Formula & Space group & Functional & Volume [Å³/atom] & experimental value \\
\hline
B2 FeRh & Pm-3m & SevenNet-0 (machine-learned potential) & 14 & volume = 13.41 Å³/atom (diffraction) \\